Calculated properties

CrNb5 [Cmmm, orthorhombic], at p = 5 GPa / HISS / D(E) averaged from about 0.2 eV below to about 0.2 eV above EF 0.886 states/eV per atom
AlInSe2 [Cm, monoclinic] / DFT-r2SCAN / enthalpy of formation -0.79 eV/atom
SeZn [R3m, rhombohedral] / DFT-r2SCAN / softest optical mode frequency at q = 0 (negative if unstable) 33.34 1/cm
beta-MoSi2, +1.2% biaxial strain parallel to (10-10) / PET-OMat-S+D3(BJ) (machine-learned potential) / cell volume per atom 13.3 A^3/atom [lab value: unstrained MoSi2 (I4/mmm): volume = 13.42 Å³/atom (diffraction)]